When Pb4Sn3S5Se2 (space group Cm) is calculated with HISS, the calculated widest band gap in the vicinity of the Fermi level is 0.417 eV and the calculated E_gap (HOMO-LUMO) is 0.417 eV.

We ran TASK on an In dopant on a Cd site (site 3 of 3) in Zn3Cd3SSe5 (space group #156) (substitution level 1/9) and found that its calculated widest band gap in the vicinity of the Fermi level is 1.793 eV and its calculated E_gap (HOMO-LUMO) is 0.000 eV.

We ran r2SCAN on a Rh dopant on an Ir site in alpha-IrLi2O3 (space group #12) (substitution level 1/6) and found that its calculated widest band gap in the vicinity of the Fermi level is 1.294 eV and its calculated E_gap (HOMO-LUMO) is 0.184 eV. As measured, undoped IrLi2O3 (C2/m) has a band gap of 0.34 eV (optical conductivity onset).

When AlGa7Te3Se5 (space group #156) is calculated with HSE06+D3(BJ), the calculated widest band gap in the vicinity of the Fermi level is 1.140 eV and the calculated E_gap (HOMO-LUMO) is 1.140 eV.

When an Al dopant on a B site in BaBF5 (space group #31) (substitution level 1/4) is calculated with vdW-DF3-opt2, the calculated widest band gap in the vicinity of the Fermi level is 7.212 eV and the calculated E_gap (HOMO-LUMO) is 7.212 eV.

We ran PBEsol+D3 on Zn6S5Se (space group #5) and found that its calculated widest band gap in the vicinity of the Fermi level is 2.016 eV and its calculated E_gap (HOMO-LUMO) is 2.016 eV.

We ran revTPSS on a Cl dopant on a S site (site 1 of 2) in Pb7S3Se4 (space group #12) (substitution level 1/9) and found that its calculated widest band gap in the vicinity of the Fermi level is 0.426 eV and its calculated E_gap (HOMO-LUMO) is 0.000 eV.

We ran HSE03 on AlGa5P5Sb (space group #25) and found that its calculated widest band gap in the vicinity of the Fermi level is 1.304 eV and its calculated E_gap (HOMO-LUMO) is 1.304 eV.